First-principles data

Th3N4 (space group I-43d) by r2SCAN → ΔEf -1.73 eV atom⁻¹; vs experiment: Th3N4 (R-3m): formation enthalpy -1315 kJ/mol (298 K)
Zr4BeB7 (space group Cmm2) by r2SCAN → ΔEf -0.97 eV atom⁻¹
Ir2Al3 (space group P-4c2) by r2SCAN → ΔEf -0.76 eV atom⁻¹
Y4RuGe8 (space group P-1) by r2SCAN → ΔEf -0.74 eV atom⁻¹
Dy2O2S (space group P-3m1) by r2SCAN → ΔEf -3.56 eV atom⁻¹; vs experiment: formation enthalpy -1762 kJ/mol, or -3.653 eV/atom (powder, average of compiled experimental values)
RbKB24N24(N3)2 (space group P1) by r2SCAN+rVV10 → ΔEf -1.21 eV atom⁻¹
IrGeAs (space group Pmn2_1) by r2SCAN+rVV10 → ΔEf -0.41 eV atom⁻¹
MnZnP7 (space group P1) by r2SCAN → ΔEf -0.20 eV atom⁻¹
FeTi2NbO8 (space group C2/m) by r2SCAN+U → ΔEf -2.86 eV atom⁻¹
PbHfCl6 (space group C2/c) by r2SCAN+rVV10 → ΔEf -1.88 eV atom⁻¹
Ta2W3Si10 (space group C2/m) by r2SCAN → ΔEf -0.33 eV atom⁻¹
LiMg4Ru2H13 (space group P6_3/mmc) by r2SCAN+rVV10 → ΔEf -0.41 eV atom⁻¹